Crystal, Symmetry, System, Method, Remark, Mean atomic volume [A^3/atom], lab value
Bi3Se4, R-3m, biaxially strained by -1% in the (0001) plane, r2SCAN+D3(BJ), -, 28.9, unstrained Bi3Se4 (R-3m): volume 29.67 Å³/atom (diffraction)
Ni3Sn-type Ni3In, -, -1.6% strain applied along the [0001] axis, DFT (PBEsol), -, 12.4, -
HfZr2S3Se3, R3, -, r2SCAN+D3(BJ), -, 23.9, -
Pd3Co5, Pmm2, -, MACE-MPA-0 (machine-learned potential), -, 12.8, -
NbZrN2, P-6m2, -, MS-PBEl, -, 11.3, -
Mo2AsN, Pmm2, -, DFT (PBEsol), -, 12.9, -
Zr3Rh2Pt, P4/mmm, -, DFT (PBEsol), -, 17.5, -
CaTiP2O8, C2/m, -, HSE06 hybrid DFT, -, 12.3, -
Ti5Ga6, Cmmm, -, DFT (PBEsol), -, 15.5, -
ZrTiN2, C2, -4.5% biaxial strain in the (010) plane, r2SCAN meta-GGA, -, 10.2, -
strontium boride, Pm-3m, -0.75% strain applied along the [110] axis, PET-OMat-S (machine-learned potential), -, 10.5, -
Li3MgCr2Pd18, I4mm, -, SevenNet-0 (machine-learned potential), not the ground state, 14.9, -
Sc10CoRu, P-1, -, DFT (PBEsol), -, 20.9, -
Pd10CdGaAs2, Pmmm, biaxially strained by +0.5% in the (100) plane, DFT (PBEsol), -, 15.5, -
LaAg3AuSi2, Amm2, -, DFT (PBEsol), -, 18.4, -
SnPb3S2SeTe, I4mm, -, PET-MAD-S 1.6 (machine-learned potential), -, 29.5, -